Task: estimate the PBE0@PBE result for In2GaAlO6 (space group R3).
Answer: theoretical band gap 4.49 eV

Task: estimate the mBJ result for AlB7N6P2 (space group Cm) (at 3 GPa).
Answer: theoretical band gap 1.68 eV

Q: What does GGA-PBE give for Mg2Zn2S2SeTe (space group P1) (-3% biaxial strain in the (001) plane, other dimensions held)?
A: The theoretical band gap is 1.75 eV.

Q: What does GGA-PBEsol give for Na2MnN2 (space group P-3m1)?
A: The theoretical band gap is 0.00 eV.

Task: estimate the HSE result for lanthanum scandate (space group P3m1).
Answer: theoretical band gap 5.20 eV
In the lab, LaScO3 (Pnma) shows a band gap of 6.0 eV (onset of optical conductivity).

Task: estimate the HSE result for silver gallium sulfide (space group Amm2).
Answer: theoretical band gap 0.00 eV
As measured, AgGaS2 (I-42d) has a band gap of 2.7 eV (300 K, thermal gap).

Q: What does PBE0@PBE give for AgLiTaNbO6 (space group R3) (-2% uniaxial strain along [0001])?
A: The theoretical band gap is 4.99 eV.

Q: What does LDA (VWN) give for W3Nb3PtAg (space group Pmmm) (on the lattice of W3Mo3PtAg)?
A: The theoretical band gap is 0.00 eV.

Task: estimate the HSEsol result for gallium nitride.
Answer: theoretical band gap 2.92 eV
Experimentally, GaN (P63mc) has a band gap of 3.4 eV (wurtzite, at Γ).

Q: What does HSE06@PBE give for Ga5AlP4As2 (space group P3m1)?
A: The theoretical band gap is 1.06 eV.

Q: What does WC give for Ta2NbCN2 (space group Pm) (on the lattice of Ta2VCN2)?
A: The theoretical band gap is 0.00 eV.

Q: What does HSE06@PBE give for Y2O3 (space group R-3c) (+1.5% biaxial strain in the (0001) plane, other dimensions held)?
A: The theoretical band gap is 5.93 eV.
When unstrained Y2O3 (cubic, Ia-3) is measured, the band gap is 5.6 eV.

Task: estimate the PBEsol+D3(BJ) result for Al3 In1 Mg2 O8 (space group Cm) (biaxially strained by -1.6% in the (100) plane).
Answer: theoretical band gap 3.09 eV

Q: What does HSE06@PBE give for a two-dimensional structure of Hf2 S3 Se3 Sn1 (in-plane ε_xx = ε_yy = -1.5%)?
A: The theoretical band gap is 1.23 eV.

Task: estimate the PW91 result for BP (space group P-6m2).
Answer: theoretical band gap 0.00 eV
When BP (phase not stated) is measured, the band gap is 2.1 eV (approximate value).

Task: estimate the GGA-PBE result for tin carbide (space group P6_3mc).
Answer: theoretical band gap 0.75 eV